According to HSE06 hybrid DFT, InAgSeTe [I2₁2₁2₁, #24] has a ΔH_f of -0.47 eV/atom. According to WC, KIF₂ [P6₃/mmc, #194] (under biaxial strain of +1.5% in the (101̄0) plane) has a computed lowest direct band-gap energy E_dir of 1.403 eV. According to HISS, AlB2-type CrB2 [P6/mmm] (+0.75% shear strain between [1-100] and [11-20]) has an electronic DOS in a window of about ±0.2 eV centered on the Fermi energy of 0.161 states/eV per atom, a DOS spin polarization near E_F of 3.16 %, a max. atomic spin moment m_s of 2.559 Bohr magnetons, an energy relative to the unstrained structure of 0.411 meV atom⁻¹ and a σ_shear of 2.216 GPa. Experimentally, unstrained CrB2 (hexagonal C32 (AlB2-type), P6/mmm) has an ordered moment of 0.5 μB (single crystal, for Cr, neutron scattering). According to BEEF-vdW, ScZr2Al [P4/mmm] has a bulk elastic modulus of 85 GPa. According to PET-MAD-S 1.6+D3(BJ) (machine-learned potential), Sc₂AsPSe₈ [P1, #1] has a VRH shear modulus G of 16.76 GPa, a modulus of elasticity (Hill average) of 42.76 GPa and a Poisson's ratio (Voigt–Reuss–Hill average) of 0.276. At the DFT (PBEsol) level, IrLiCs₂Br₆ [P3̄m1, #164] shows a static dielectric constant of 7.8. At the HSE06 hybrid DFT level, Cu₂RhBa [R3m, #160] (remark: doubtful: it includes the strain energy of another functional's geometry) shows a ΔH_f of -0.14 eV/atom. At the HSE06 hybrid DFT level, AlW₂ [I4/mcm, #140] shows a lowest zone-center optical phonon frequency (negative if imaginary) of 99.68 1/cm.